When Ag₂Ga₂Te₃Se (C2, monoclinic) is calculated with G0W0 with spin-orbit coupling, the computed band gap is 1.18 eV.
When LaCoGe (P4/nmm, tetragonal) is calculated with DFT-r2SCAN, the computed band gap is 0.00 eV.
We ran DFT-r2SCAN on Fe₃Ni₆Zn (P2₁/m, monoclinic) and found that its computed band gap is 0.00 eV.
We ran DFT-HSE06 on Si2Te3 (P-31m) and found that its computed band gap is 0.00 eV. When Si2Te3 (hexagonal, P-31c) is measured, the band gap is 1.89 eV.
We ran DFT-HSE06 on ScSeS (P1̄, triclinic) and found that its computed band gap is 1.94 eV.
When Mn₂B₃ (Cmcm, orthorhombic) is calculated with DFT-r2SCAN, the computed band gap is 0.00 eV.
We ran DFT-HSE06 on AgIn₂AsTe₂ (I4̄m2, tetragonal) and found that its computed band gap is 0.49 eV.
When Rb₂AgVSe₄ (Fddd, orthorhombic) is calculated with DD-RSH-CAM with spin-orbit coupling, the computed band gap is 2.67 eV.
We ran DD-r²SCANH with spin-orbit coupling on AgCd₂GaTe₄ (I4̄, tetragonal) and found that its computed band gap is 1.14 eV.
When Ag₈ZnAl₇O₁₆ (P3̄m1, trigonal) is calculated with r²SCANh, the computed band gap is 0.00 eV.
When Ca₂Ag₁₂Al₅ (R3̄m, rhombohedral) is calculated with DFT-r2SCAN, the computed band gap is 0.00 eV.
When Li₁₆Fe₈AlB₇O₃₂ (C2, monoclinic) is calculated with DFT-HSE06, the computed band gap is 4.29 eV.
When Ag₂CdGeSe₄ (I4̄, tetragonal) is calculated with DFT-HSE06, the computed band gap is 1.15 eV.
When InAsTe₃ (C2/m, monoclinic) is calculated with DFT-HSE06, the computed band gap is 0.85 eV.
When BaLaCuS₃ (Cmcm, orthorhombic) is calculated with DD-r²SCANH with spin-orbit coupling, the computed band gap is 2.65 eV.
When Sr2CeIrO6 (P21/c) is calculated with r²SCANh, the computed band gap is 0.96 eV. Measurements on it find a band gap of 0.3 eV (activation fit to high-temperature resistivity).
When Be₇CdSi₈As₄P₁₂ (P1, triclinic) is calculated with DFT-HSE06, the computed band gap is 1.54 eV.
When KMo3Se3 (P63/m) is calculated with DFT-HSE06, the computed band gap is 0.00 eV.
We ran DFT-HSE06 on Cs₄ZnO₃ (P2₁/c, monoclinic) and found that its computed band gap is 3.07 eV.
When ZrTi(SO₄)₄ (P3̄, trigonal) (ISPIN = 1) is calculated with r²SCANh, the computed band gap is 3.27 eV.
When Li2PdO2 (Immm) is calculated with GW (G0W0@r²SCAN), the computed band gap is 3.47 eV.
We ran DFT-HSE06 on BiCo₂O₆ (P3̄1m, trigonal) and found that its computed band gap is 0.00 eV.
We ran DFT-HSE06 on CoHF₃ (P2₁/c, monoclinic) and found that its computed band gap is 5.05 eV.
We ran DFT-r2SCAN on HfZrN (P3m1, trigonal) and found that its computed band gap is 0.00 eV.